We ran PET-MAD-S 1.6 (machine-learned potential) on Y3Au3Ag3Al2Ga in Imm2 (+1.2% uniaxial strain along [001]) (remark: without LO-TO splitting) and found that its ω_max(Γ) is 212 cm-1.
When Al4Si4As3P in Cm is calculated with r2SCAN, the orientationally averaged electronic relative permittivity εr,∞ is 9.452 and the static refractive index n(0) averaged over directions is 3.075.
We ran SCAN+rVV10 on D019 Fe3Sn in P63/mmc (ε_biax = +1.2% in the (0001) plane) and found that its DOS within ~0.2 eV of EF is 0.599 states/eV per atom, its spin polarization near the Fermi level is -32.59 %, its largest on-site spin moment is 2.695 μ_B, its E_strain is 5.307 meV/atom and its mean biaxial stress (tension positive) is 3.229 GPa. In experiments on unstrained Fe3Sn (P63/mmc), the ordered moment is 2.2 μB (for Fe, saturation magnetisation).
When B19 NbPt is calculated with SG4, the DOS within ~0.2 eV of EF is 0.831 states/eV per atom and the mean magnitude of the group velocity on the Fermi surface is 4.122 10⁵ m/s.